Crystal; Symmetry; System; Theory; Remark; Result; lab value
hexagonal MoRu₉; P6̄m2, no. 187; -; GGA-PBEsol; -; density of electronic states g(E) within roughly 0.2 eV on either side of the Fermi level 0.842 states/eV per atom; -
hexagonal GaI₃O₉; P6₃, no. 173; on the lattice of AlI3O9; GGA-PBEsol; -; "mean distance to the closest neighbouring atom 1.849 Å; average Ga-site bond length (6 nearest neighbors) 1.967 Å"; -
cubic SnSi₇; P4̄3m, no. 215; -; GGA-PBE; -; V/N 22.1 Å3/atom; -
Janus SnSSe; -; -; LDA; doubtful: it includes the strain energy of another functional's geometry; E_form -0.40 eV atom⁻¹; -
tetragonal Ca₂ZrHfO₆; P4/mmm, no. 123; -; HSE06@PBE; -; calculated minimum direct band gap 5.362 eV; -
monoclinic Y₂Sc₃AlN₆; C2/m, no. 12; at 5 GPa; HSE06+D3(BJ); -; calculated energy band gap 1.17 eV; -
Na2FeO4; Cmcm; -2.4% biaxial strain in the (001) plane, other dimensions held; PET-OMat-S (machine-learned potential); without LO-TO splitting; highest-frequency Γ mode without LO–TO splitting 873 1/cm; -
monoclinic RuCo₂NiSi₈; C2/m, no. 12; +1% biaxial strain in the (010) plane; TPSS; -; calculated energy band gap 0.00 eV; -
Ta3NbO10; Pm; -; r2SCAN+D3(BJ); -; m_e* 0.67 m_e; -
rhombohedral Pb₂SSe; R3̄m, no. 166; +4.5% uniaxial strain along [0001]; MACE-MPA-0 (machine-learned potential); -; V/N 29.1 Å3/atom; -
monoclinic AuB₃P₃; Pm, no. 6; -; GGA-PBE; doubtful; average Au-site bond length (4 nearest neighbors) 2.261 Å; -
trigonal Ni₄Au₅Sn₃; P3m1, no. 156; -; SevenNet-0 (machine-learned potential); doubtful: it relaxed to a cell whose proportions differ from the given one's by over 8%; V/N 17.3 Å3/atom; -
chalcopyrite magnesium silicon phosphide; -; -; GGA-PBEsol; -; V/N 20.7 Å3/atom; volume = 20.65 Å³/atom (diffraction)
tetragonal NbP (niobium phosphide); I4₁md, no. 109; +2.25% biaxial strain in the (001) plane; r²SCAN; without LO-TO splitting; highest-frequency Γ mode without LO–TO splitting 384 1/cm; unstrained NbP (non-centrosymmetric body-centred tetragonal (NbAs type), I41md): highest zone-centre phonon = 389.2 cm⁻¹ (single crystal, 300 K, polarized micro-Raman)
hexagonal B₃N₂P; P6̄m2, no. 187; -; LAK; doubtful: the gap is so narrow that the bands may be inverted; directionally averaged hole effective mass (harmonic mean) 0.065 m_e; -
rhombohedral Ta₂CGe; R3̄m, no. 166; on the lattice of Ta2CSi; r²SCAN; -; "density of electronic states g(E) within roughly 0.2 eV on either side of the Fermi level 0.549 states/eV per atom; average Fermi velocity 5.973 10⁵ m/s"; -
orthorhombic TiWSi₄; Amm2, no. 38; -1.2% biaxial strain in the (001) plane; GGA-PBEsol; -; V/N 13.7 Å3/atom; -
tetragonal Mg₂HfZrO₆; P4/mmm, no. 123; -; r²SCAN; -; m_e* 0.30 m_e; -
tetragonal CdCl₂ (cadmium chloride); P4̄m2, no. 115; -; HSE06@PBE; -; calculated minimum direct band gap 4.230 eV; CdCl2 (R-3m): band gap = 6.4 eV (single crystal, near-normal-incidence reflectance)
WZrS₄; -; 2D form, -0.5% uniaxial strain in its plane, at right angles to a shortest lattice vector; GGA-PBE; -; "density of electronic states g(E) within roughly 0.2 eV on either side of the Fermi level 0.592 states/eV per atom; strain energy E_s 0.294 meV per atom; uniaxial stress as force per unit width (positive for tension) -0.452 N/m"; -
tetragonal In₂BAlN₄; I4̄, no. 82; +2% biaxial strain in the (001) plane; PBE+D4; -; "strain energy E_s 6.328 meV per atom; mean in-plane stress σ_∥ (positive = tensile) 4.404 GPa"; -
Ni; Fm-3m; -; LDA; -; "elastic stiffness coefficient c12 212.3 GPa; elastic stiffness coefficient c44 154.8 GPa; largest on-site spin moment 0.593 μB"; C12 = 147 GPa (single crystal, bulk value, ultrasonic), C44 = 124.7 GPa (fcc), ordered moment = 0.6 μB (for Ni, reduced to saturation at 0 K)
cubic Ca₃CTe; Pm3̄m, no. 221; -0.75% uniaxial strain along [001]; PET-MAD-S 1.6 (machine-learned potential); without LO-TO splitting; highest-frequency Γ mode without LO–TO splitting 381 1/cm; -
orthorhombic HfTiN₂; Pmmn, no. 59; +3% biaxial strain in the (001) plane; GGA-PBE; -; density of electronic states g(E) within roughly 0.2 eV on either side of the Fermi level 0.387 states/eV per atom; -